DFT results

DFT-PBEsol predicts that a 2D form of ordered Hf0.75Zr0.25Se2 (+6% uniaxial strain along a shortest lattice vector, other dimensions held) has a valence band maximum below the vacuum level of 5.7 eV.
PBE+D3(BJ) predicts that MoTaS4 (C2/m, no. 12) (+3% uniaxial strain along [010]) (remark: doubtful) has a density of states N(E) averaged over approximately E_F ± 0.4 eV of 0.425 states/eV per atom.
SevenNet-l3i5 (machine-learned potential) gives ordered Mg0.5Hg0.5S0.75Se0.25 (P3m1, no. 156) a bulk modulus B_0 of 48 GPa.
In the lab, InN (P63mc) shows a volume of 15.39 Å³/atom (diffraction). DFT-r2SCAN predicts that InN (F-43m) has a V/N of 16 A^3/atom.
PET-MAD-S 1.6 (machine-learned potential) gives SnGe2C3 (Cc, no. 9) (P1 order) an isotropic shear modulus μ (Hill approximation) of 126.0 GPa, a Hill-averaged Young's modulus of 300.7 GPa, a highest zone-center phonon frequency of the computed cell of 737.4 cm⁻¹ and an energy relative to the Imm2 ordering of -0.806 meV atom⁻¹.
Measurements on unstrained GeO2 (rutile, P42/mnm) find a highest zone-centre phonon of 870 cm⁻¹ (single crystal, B2g, Raman). DFT-PBE predicts that tetragonal GeO2 (+2.4% biaxial strain in the (001) plane, other dimensions held) (remark: without LO-TO splitting) has a highest-frequency Γ mode without LO–TO splitting of 735 cm⁻¹.
DFT-PBEsol predicts that CO2 (C2, no. 5) (-4.5% biaxial strain in the (001) plane, other dimensions held) has an average in-plane normal stress (+ tensile, − compressive) of -17.50 GPa.
DFT-PBE gives MnCdTe2 (P-3m1) a density of states N(E) averaged over approximately E_F ± 0.2 eV of 0.337 states/eV per atom, an average band velocity magnitude at E_F of 3.730 10⁵ m/s and a max. atomic spin moment m_s of 4.093 μB.
As measured, TiO2 (I41/amd) at ambient pressure has a volume of 11.35 Å³/atom (298 K, diffraction). PBEsol+U predicts that anatase TiO2 (I4_1/amd, no. 141) (at 4 GPa) has a V/N of 11 A^3/atom.
DFT (LDA) gives Zn6VNb (P4/mmm, no. 123) (+3% biaxial strain in the (001) plane) a calculated energy gap of 0.0 eV.
PBE+D3(BJ) predicts that TaSe2 (P6_3/mmc, no. 194) (-0.75% biaxial strain in the (0001) plane) has a density of states N(E) averaged over approximately E_F ± 0.2 eV of 0.814 states/eV per atom.
DFT-PBE gives Pt4GeSi3 (R3m) a V/N of 16 A^3/atom.
Experiment gives unstrained TiBaO3 (P4mm) a highest zone-centre phonon of 519 cm⁻¹ (polycrystal, Raman). DFT-PBEsol predicts that tetragonal perovskite TiBaO3 (+2.4% biaxial strain in the (100) plane) (remark: without LO-TO splitting) has a highest-frequency Γ mode without LO–TO splitting of 555 cm⁻¹.
DFT-PBEsol predicts that MgCdZnO3 (P3m1) has a V/N of 13 A^3/atom.
r²SCAN+D4 gives AuSbPBr (P3m1) (at 0.5 GPa) a density of states N(E) averaged over approximately E_F ± 0.2 eV of 0.346 states/eV per atom.
PET-MAD-S 1.6 (machine-learned potential) predicts that Ga3In2NAs4 (R3m, no. 160) has a formation energy of -0.3 eV per atom.
r²SCAN+D3(BJ) predicts that CuBaSF (P4/nmm, no. 129) has a hole effective mass m_h* harmonically averaged over directions of 1.053 m0.
DFT-PBE gives HfZrGe2O8 (P422) (+2.4% biaxial strain in the (001) plane, other dimensions held) a calculated lowest direct band-gap energy E_dir of 3.489 eV.
PET-OMAD-S (machine-learned potential) predicts that NbScS3 (R-3, no. 148) has a lowest zone-centre optic mode frequency (negative when imaginary) of -49.03 cm⁻¹.
DFT-PBEsol predicts that CsAgO (I4/mmm) (started as I-4m2) has a ΔE (vs. I4/mmm phase) of 0.00 meV atom⁻¹.
When SiO2 (amorphous) is measured, the electron mass is 0.5 m_e (film, tunnelling effective mass, thermally grown thin oxide, Fowler-Nordheim tunnelling). DFT-PBE predicts that beta-quartz SiO2 (remark: doubtful: the differences between the cells may be largely numerical noise or rounding) has an electron band mass of 0.53 m0.
DFT-PBEsol gives ordered Pd2Ge0.5Si0.5 (C2/m, no. 12) (-3.6% biaxial strain in the (001) plane) a V/N of 15 A^3/atom.
DFT-PBEsol predicts that NbTiSr2O6 (P4/mmm, no. 123) has a density of states N(E) averaged over approximately E_F ± 0.2 eV of 0.191 states/eV per atom.
GFN1-xTB (tight binding) gives AlP (P-6m2, no. 187) an isotropic shear modulus μ (Hill approximation) of 29.61 GPa, a Hill-averaged Young's modulus of 79.02 GPa, a relative energy vs. the sphalerite-type polymorph of 328.9 meV atom⁻¹, a VRH Poisson's ratio of 0.335, a longitudinal sound speed in the polycrystalline material of 6.714 km/s and an isotropic aggregate V_S of 3.348 km/s.
PBE0@PBE predicts that ordered WS1.5Te0.5 (P3m1, no. 156) (-1% uniaxial strain along [1-100]) has a calculated lowest direct band-gap energy E_dir of 2.372 eV.
DFT-PBEsol gives CdCoPb2O4 (P4/mmm, no. 123) (remark: doubtful) a density of 8.909 g/cm^3, an average nearest-neighbor distance of 2.142 angstrom, a length of lattice vector c of 8.365 angstrom and a mean Cd-site bond distance (CN = 2) of 2.094 angstrom.
DFT-PBEsol gives Cu2AuAgLa4Se8 (P2, no. 3) a lattice parameter along the a axis of 7.578 angstrom, a unit cell dimension b of 6.434 angstrom, a length of lattice vector c of 7.683 angstrom, a density of 7.178 g/cm^3, an average nearest-neighbor distance of 2.595 angstrom and an interaxial angle β in the conventional cell of 90.23 °.
GFN1-xTB (tight binding) gives SnCSi6 (R3m, no. 160) (+1.5% biaxial strain in the (0001) plane) a calculated energy gap of 0.0 eV.
DFT-r2SCAN gives HfAs (Fm-3m, no. 225) a bulk modulus B_0 of 137 GPa.
DFT-PBE gives ZnPb2S2Te (I4mm, no. 107) (at 6 GPa) a V/N of 26 A^3/atom.
Experimentally, CdS (wurtzite, P63mc) has an electron mass of 0.21 m_e (300 K). revTPSS gives CdS (P6_3mc, no. 186) an electron band mass of 0.13 m0.
In the lab, Ta2O5 (Pmmm) shows a volume of 12.73 Å³/atom (diffraction). SevenNet-0 (machine-learned potential) predicts that Ta2O5 (Pmmn, no. 59) has a V/N of 14 A^3/atom.